Benchmark for SnTaS2 (P63/mmc)

Debye temperature
- calculated, r2SCAN: 261 K
- experiment: 257 K (polycrystal, calorimetric, T^3 term of the heat capacity just above Tc)
- experiment: 176 K (effective lattice temperature seen by Sn, high-temperature region, 119Sn Mössbauer recoil-free fraction)

Band gap
- calculated, r2SCAN+rVV10: 0.00 eV
- calculated, RPBE: 0.00 eV
- calculated, rSCAN: 0.00 eV
- calculated, PBE: 0.00 eV
- calculated, TPSS: 0.00 eV
- calculated, PBEsol: 0.00 eV
- calculated, HSEsol: 0.00 eV
- calculated, vdW-DF-cx: 0.00 eV
- calculated, WC: 0.00 eV
- calculated, vdW-DF3-opt2: 0.00 eV
- calculated, PW91: 0.00 eV
- calculated, revTPSS: 0.00 eV
- calculated, HSE06: 0.00 eV
- calculated, r2SCAN: 0.00 eV
- experiment: 0 eV (a metal, no gap)

Volume
- calculated, r2SCAN: 21.01 Å³/atom
- calculated, PET-OMat-S (machine-learned potential): 21.45 Å³/atom
- calculated, MACE-MPA-0 (machine-learned potential): 21.56 Å³/atom
- calculated, PET-MAD-S 1.6 (machine-learned potential): 21.11 Å³/atom
- calculated, vdW-DF3-opt2: 20.84 Å³/atom
- calculated, HSEsol: 20.22 Å³/atom
- calculated, vdW-DF-cx: 20.52 Å³/atom
- calculated, PBE: 21.35 Å³/atom
- calculated, r2SCAN+rVV10: 20.72 Å³/atom
- calculated, PBEsol: 20.41 Å³/atom
- experiment: 20.49 Å³/atom (diffraction)

Electron-phonon coupling
- calculated, PBEsol with spin–orbit coupling: 0.51
- experiment: 0.66 (by McMillan's formula, McMillan formula from Tc and Debye temperature)
- experiment: 0.57 (polycrystal, by McMillan's formula, McMillan formula from Tc and Debye temperature)

Density
- calculated, vdW-DF3-opt2: 7.25 g/cm³
- calculated, PBEsol: 7.4 g/cm³
- calculated, r2SCAN+rVV10: 7.29 g/cm³
- calculated, r2SCAN: 7.18 g/cm³
- calculated, vdW-DF-cx: 7.36 g/cm³
- calculated, PBE: 7.07 g/cm³
- calculated, HSEsol: 7.47 g/cm³
- experiment: 7.31 g/cm³ (density from cell, neutron powder diffraction)

Lattice constant c
- calculated, PBEsol: 17.42 Å
- calculated, r2SCAN: 17.52 Å
- calculated, PBE: 17.69 Å
- experiment: 17.442 Å (powder X-ray diffraction)
- experiment: 17.44 Å (neutron powder diffraction)
- experiment: 17.4 Å (diffraction)

Lattice constant a
- calculated, PBEsol: 3.286 Å
- calculated, PBE: 3.34 Å
- calculated, r2SCAN: 3.326 Å
- experiment: 3.307 Å (neutron powder diffraction)

Superconducting temperature
- calculated, PBEsol with spin–orbit coupling, by Allen and Dynes formula: 1.1 K
- calculated, PBEsol with spin–orbit coupling: 0.92 K
- calculated, PBEsol with spin–orbit coupling, by McMillan's formula: 1.1 K
- experiment: 2.95 K